DFT results

formula, space group, system, theory, result, lab value
ThRu3, Cmcm, -, PBEsol, E_form -0.09 eV per atom, -
SrCu₂O₄, Pbcm, -, HSE06, V/N 13.0 Å³/atom, -
ZnF2·H2O, Cmcm, (110) surface, r2SCAN, γ_surf 0.27 J m⁻², -
Mg₈AlV₁₅O₃₂, R-3m, -, r²SCAN+U, B0 178 GPa, -
Al4V2O9, P-3c1, (01-12) surface, r2SCAN, ionization potential 4.24 eV, -
BaCu₈In₇O₁₅F, Cm, -, HSE06, theoretical band-gap energy 1.69 eV, -
AsTe3, P321, -, HSE06, theoretical direct band gap 1.94 eV; theoretical energy gap including spin-orbit interaction 1.41 eV, -
CaGeSiO₅(100) surface, C2/c, -, r2SCAN, γ_surf 0.66 J m⁻², -
Cs₃TeSe, P-6, -, r²SCAN+rVV10, total magnetic moment per atom 0.00 μB/atom, -
Hf4Pb2C3, C2/m, no spin, r2SCAN, E_form -0.78 eV per atom, -
Ba₄Sb₂O, Pcca, -, SCAN, V/N 38.6 Å³/atom, Ba4Sb2O (I4/mmm): volume = 33.55 Å³/atom (diffraction)
Bi₂MgS₄(211) surface, Fd-3m, -, r2SCAN, γ_surf 0.37 J m⁻², -